DFT results

* cubic Hf3TiNi4Sn4 (P-43m): DFT-PBEsol speed of sound (longitudinal, polycrystalline) 4.990 km s⁻¹, isotropic aggregate V_S 2.857 km s⁻¹, θ_D from elastic constants 360.8 K
* 3C-silicon carbide (F-43m), -1% strain applied along the [001] axis: DFT-PBE (remark: doubtful: the result may have an error that comes from the set-up or the analysis) effective mass of electrons 0.30 m_e; vs measured: unstrained SiC (zincblende, F-43m): electron mass = 0.31 m_e
* tetragonal Hf3VN4 (P4/mmm): DFT-PBEsol (remark: without LO-TO splitting) highest-frequency Γ mode without LO–TO splitting 691 cm-1
* orthorhombic iron diphosphide (Pnnm), same cell size and shape as RuP2: WC effective mass of electrons 1.67 m_e
* cubic HfPt2Sn (Fm-3m): DFT (r2SCAN) E_form -0.80 eV per atom
* silver, (001) in-plane biaxial strain of -1%: PET-OMat-S (machine-learned potential) volume per atom 17.8 Å^3/atom; vs measured: unstrained Ag (Fm-3m): volume = 17.06 Å³/atom (diffraction)
* rhombohedral cadmium germanium nitride (R-3m): DFT (LDA) (remark: doubtful) ε_∞ (isotropic average) 9.874, long-wavelength index of refraction (isotropic average) 3.142
* tetragonal ScAlN2 (P4/mmm): DFT-PBE computed E_g^dir 0.726 eV
* NaBiS2 (R-3m): DFT-PBEsol bulk modulus B 44 GPa
* γ′-TaCo3: DFT-PBEsol λ_e-ph 0.180, mean free path l_e of conduction electrons at 300 K 9.831 nm
* calcite-type scandium borate, external pressure of 4.5 GPa: hybrid DFT (HSE06) computed E_g^dir 6.485 eV
* trigonal Al3P2Sb (P3m1): PET-OMAD-S (machine-learned potential) (remark: without LO-TO splitting) highest-frequency Γ mode without LO–TO splitting 424 cm-1
* delta-Al3Ni2, +3% strain along [0001], no Poisson relaxation: WC computed E_gap 0.00 eV
* cubic boron arsenide (F-43m), (001) in-plane biaxial strain of -1.2%: DFT (r2SCAN) volume per atom 13.4 Å^3/atom; vs measured: unstrained BAs (F-43m): volume = 13.63 Å³/atom (diffraction)
* ε-Ti2N (P42/mnm), +3.6% biaxial strain in the (001) plane: DFT-PBE volume per atom 13.1 Å^3/atom; vs measured: unstrained Ti2N (P42/mnm): volume = 12.37 Å³/atom (diffraction)
* GeSi7 (P-4m2): DFT-PBEsol (remark: without LO-TO splitting) highest-frequency Γ mode without LO–TO splitting 499 cm-1